r2SCAN meta-GGA gives titanium cobalt aluminum nitride (Ti4CoAlN2) (space group P-6m2) (3 GPa) a density of states N(E) averaged over approximately E_F ± 0.2 eV of 0.716 states/eV per atom.
MACE-MPA-0 (machine-learned potential) gives Zr2CuAuIn intermetallic (space group Cmmm) an average volume per atom of 19.6 A^3/atom.
PET-OMat-S (machine-learned potential) predicts that Pb5Si3C4 (space group Pm) (remark: without LO-TO splitting) has a maximum zone-center phonon frequency (no LO-TO splitting) of 1671 cm^-1.
DFT-LDA gives Mn2SeTe (space group P-6m2) (remark: doubtful) a density of states N(E) averaged over approximately E_F ± 0.2 eV of 0.153 states/eV per atom.
PET-OMat-S (machine-learned potential) gives ruthenium nickel silicide (RuNiSi4) (space group R-3m) an elastic stiffness coefficient c44 of 36.74 GPa.
As measured, SrHfO3 (Pnma) has a band gap of 6.1 eV (film, spectroscopic ellipsometry). r2SCAN meta-GGA predicts that SrHfO3 (space group P4/mbm) (-1.5% uniaxial strain along [110]) has a computed direct band gap of 4.387 eV.
DFT (PBE) predicts that HfZrAs2P2 (space group Pm) has a density of states N(E) averaged over approximately E_F ± 0.4 eV of 0.172 states/eV per atom.
DFT (PBEsol) gives Ge7Si (space group R3) a computed band-gap energy of 0.00 eV.
WC predicts that LiC (space group P63/mmc) has a mean Fermi velocity ⟨v_F⟩ of 4.535 10⁵ m/s.
DFT (PBEsol) gives Cu2Fe2AsSb (space group P4mm) a density of states N(E) averaged over approximately E_F ± 0.2 eV of 0.484 states/eV per atom, a degree of spin polarisation around E_F of -1.25 % and a maximum spin magnetic moment on a single atom of 2.300 Bohr magnetons.
PET-OMat-S+D3(BJ) (machine-learned potential) predicts that hafnium platinum selenide (HfPtSe4) (space group P2/m) has a Voigt–Reuss–Hill shear modulus of 19.18 GPa and a Young's modulus (Voigt–Reuss–Hill average) of 49.13 GPa.
MACE-MPA-0 (machine-learned potential) predicts that PdAuSn8 (space group C222) (+1.6% uniaxial strain along [010], other dimensions held) has a total energy per atom referenced to zero strain of 1.443 meV/atom and a longitudinal stress in uniaxial tension (+) or compression (−) of 1.109 GPa.
LAK gives AgCuSnBi intermetallic (space group P3m1) (remark: doubtful: it includes the strain energy of another functional's geometry) an E_f of 0.22 eV per atom.
revPBE+D3(BJ) gives η-AuSn4 (space group Ccce) a computed band-gap energy of 0.00 eV.
HSE06@PBE gives GeSiO4 (space group Cmmm) (on the lattice of SnSiO4) a computed band-gap energy of 2.89 eV.
DFT (PBE) predicts that cadmium zinc telluride (CdZn3Te4) (space group Amm2) has an average volume per atom of 30.9 A^3/atom.
Measurements on CdTe (wurtzite, P63mc) find a band gap of 1.53 eV (nanostructure, micro-photoluminescence). HSE06 hybrid DFT predicts that hexagonal CdTe (space group P63mc) has a computed direct band gap of 1.480 eV.
In experiments on NiO (Fm-3m), the formation enthalpy is -239.7 kJ/mol (298 K, Kubaschewski thermochemical tables). r2SCAN meta-GGA gives nickel oxide (NiO) (space group P4/nmm) (remark: doubtful: it includes the strain energy of another functional's geometry) an E_f of -0.70 eV per atom.
When AgReO4 (I41/a) is measured, the volume is 14.18 Å³/atom (297 K, diffraction). PET-OMAD-S (machine-learned potential) gives scheelite-type AgReO4 an average volume per atom of 13.5 A^3/atom.
DFT (PBEsol) gives nickel cobalt sulfide (NiCoS2) (space group P-3m1) an E_f of -0.41 eV per atom.
DFT (PBEsol) predicts that CoCu2Al (space group Immm) (+0.75% biaxial strain in the (001) plane) has a maximum first-shell bond length around copper of 2.895 Å and a relative change in the (001) interplanar spacing of -0.470 %.
SevenNet-0+D3(BJ) (machine-learned potential) predicts that β-NaFeO2-type MgSiN2 (biaxial ε_∥ = -3%, (100) plane) has a total energy per atom referenced to zero strain of 20.27 meV/atom and a ⟨σ_∥⟩ (tension positive) of -10.37 GPa.
WC gives a 2D sheet of SnSeTe (same cell size and shape as WSeTe) (remark: doubtful) a density of states N(E) averaged over approximately E_F ± 0.2 eV of 0.510 states/eV per atom.
DFT (PBE) predicts that Li2HfTa intermetallic (space group Pmm2) has an average volume per atom of 19.1 A^3/atom.
GW (G0W0@PBE) predicts that lithium calcium antimonide (LiCaSb) (space group P4/nmm) (biaxial ε_∥ = +3%, (001) plane) has a computed direct band gap of 1.792 eV.
As measured, unstrained LiCl (Fm-3m) has a volume of 17.00 Å³/atom (diffraction). r2SCAN meta-GGA gives rock-salt LiCl (space group Fm-3m) (+4.5% biaxial strain in the (110) plane) an average volume per atom of 17.9 A^3/atom.
DFT (PBE) gives barium strontium titanium oxide (BaSrTi2O6) (space group Amm2) an average volume per atom of 12.9 A^3/atom.
DFT-LDA predicts that MgW2 intermetallic (space group Fd-3m) has a density of states N(E) averaged over approximately E_F ± 0.2 eV of 0.987 states/eV per atom.
HSEsol predicts that Sc2Ge2S5 (space group P-3m1) has a computed direct band gap of 1.320 eV.
PET-MAD-S 1.6 (machine-learned potential) predicts that CsRbSnBrI5 (space group Imm2) (remark: without LO-TO splitting) has a maximum zone-center phonon frequency (no LO-TO splitting) of 185 cm^-1.
DFT (PBEsol) gives a 2D sheet of Ge4P2BrCl (uniaxially strained in-plane by +6%, normal to a shortest lattice vector) a lateral strain ε_lat (in-plane) of -0.642 %.
PET-OMat-S (machine-learned potential) gives Fe2Co3Ga intermetallic (space group P4/mmm) (biaxial ε_∥ = -1.5%, (100) plane) a total energy per atom referenced to zero strain of 3.023 meV/atom and a ⟨σ_∥⟩ (tension positive) of -2.731 GPa.